Calculated properties

| Compound | Space group | System | Theory | Remark | Volume [Å³ per atom] | experiment |
|---|---|---|---|---|---|---|
| cubic ordered Y₃Al₀.₅Ga₀.₅N | #225 | - | PBEsol | - | 21 | - |
| orthorhombic ordered SnS₁.₅Se₀.₅ | #31 | - | HSE06+D3(BJ) | - | 23 | - |
| tetragonal FeIr₂Cd₃ | #123 | - | HISS | not the ground state | 17 | - |
| cubic CdS | #216 | (111) biaxial strain, ε = +1% | Stillinger-Weber (force field) | - | 25 | unstrained CdS (F-43m): volume = 24.81 Å³/atom (diffraction) |
| hexagonal Y₂O₃ | #164 | - | optB88-vdW | - | 14 | Y2O3 (Ia-3): volume = 14.91 Å³/atom (diffraction) |
| hexagonal Na₂HfF₆ | #189 | - | BLYP | - | 12 | - |
| hexagonal Zr₄C₂SbP | #187 | - | PET-OMat-S (machine-learned potential) | - | 17 | - |
| rhombohedral LiMg₃Ge₈ | #166 | - | HISS | - | 20 | - |
| Ba2LuWO6 | C2/m | - | PBEsol | - | 14 | - |
| orthorhombic TaPt | #51 | - | r2SCAN | - | 16 | - |
| tetragonal KGaTe₂ | #140 | - | PBEsol | - | 31 | - |
| tetragonal TaCr₇ | #139 | - | PBEsol | - | 12 | - |